We ran the study of adsorption in HSE06+D4 (starting from r²SCAN+rVV10's structures) on the (11-20) surface of Cd4ZnTe5 [R3m] and found that its energy change on oxygen adsorption using the HSE06 hybrid functional with Grimme's D4 dispersion is 1.91 eV, its energy change on sulfur adsorption using the HSE06 hybrid functional with Grimme's D4 dispersion is 0.49 eV and its HSE06+D4 adsorption energy difference (O minus S) is 1.42 eV. When Sr₅Cu₁₂SnSi₆Se₂₄ [C2] is calculated with r²SCANh, the magnetic moment per atom is 0.00 Bohr magnetons per atom. We ran r²SCAN+rVV10 on the (112) surface plane of ScZrRh₂SbTe [P-4m2] and found that its ionization potential is 3.96 eV. We ran r²SCAN+rVV10 on CsLa2PS2 [R-3m] and found that its elastic shear modulus is 27 GPa and its E is 70 GPa. We ran HSE06 on Cs3LiCu2MgTe4 [C2/m] and found that its calculated energy band gap is 1.85 eV. We ran r2SCAN on CuAl₂Cr₃S₈ [R3m] and found that its ΔHf is -1.10 eV/atom. We ran r2SCAN on CoOs₃Si₆ [P-4c2] and found that its K0 is 228 GPa. We ran r2SCAN on Al₃C [R-3m] and found that its crystal density is 2.90 g cm⁻³, its energy above the lowest-energy combination of other phases is 119 meV per atom, its cohesive energy (E_coh) is 4.62 eV/atom and its Fermi-level density of states is 0.25 per eV per atom. When Cd₂SiTe₄ [I-4] is calculated with r²SCAN+rVV10, the magnetic moment per atom is 0.00 Bohr magnetons per atom. When the (110) surface plane of YAu₂ [I4/mmm] is calculated with RPBE, the RPBE molecular adsorption energy of CO₂ is -0.48 eV. When Zr₄Be₂Al₂C₇ [P-3m1] is calculated with r2SCAN, the K0 is 194 GPa. We ran HSE06 on Bi₈In₃IrTa₄O₂₇S [P1] and found that its cell volume per atom is 14.5 A^3/atom. When Sc₆Nb₂₁C₂₆ [Fm-3m] is calculated with LDA, the ΔHf is -0.70 eV/atom. We ran r2SCAN on NiCuBi₆ [Pmn2₁] and found that its K0 is 26 GPa. We ran r2SCAN on the (102) surface of Be2SiC2 [P42/nmc] and found that its ionization potential is 3.80 eV. We ran r²SCAN+rVV10 on MgCd2ZnTe4 [I-4] and found that its crystal density is 5.26 g cm⁻³, its energy above the lowest-energy combination of other phases is 8 meV per atom and its cohesive energy (E_coh) is 2.66 eV/atom. We ran r²SCAN+rVV10 on CdSnBr₄ [C2/m] and found that its magnetic moment per atom is 0.00 Bohr magnetons per atom. When Sc₃PtCuAgSn₂Sb [P3m1] is calculated with r2SCAN, the magnetic moment per atom is 0.00 Bohr magnetons per atom. When AgHg₂InSe₄ [Cm] is calculated with HSE06, the calculated energy band gap is 0.23 eV. When BaDyAgSe3 [Cmcm] is calculated with r2SCAN, the crystal density is 6.58 g cm⁻³ and the energy above the lowest-energy combination of other phases is -21 meV per atom. When the (10-17) surface plane of CaHfO₃ [R-3] is calculated with r2SCAN, the surface energy γ is 1.10 J m⁻². We ran HSE06 on SrZnO2 [I-42d] and found that its cell volume per atom is 14.5 A^3/atom. Experimentally, SrZnO2 (Pnma) has a volume of 13.90 Å³/atom (diffraction). When LaAlWO₆ [P-31c] is calculated with r2SCAN, the K0 is 153 GPa. When ordered Ga₀.₈₇₅Al₀.₁₂₅Sb [F-43m] is calculated with r²SCAN+rVV10, the K0 is 56 GPa.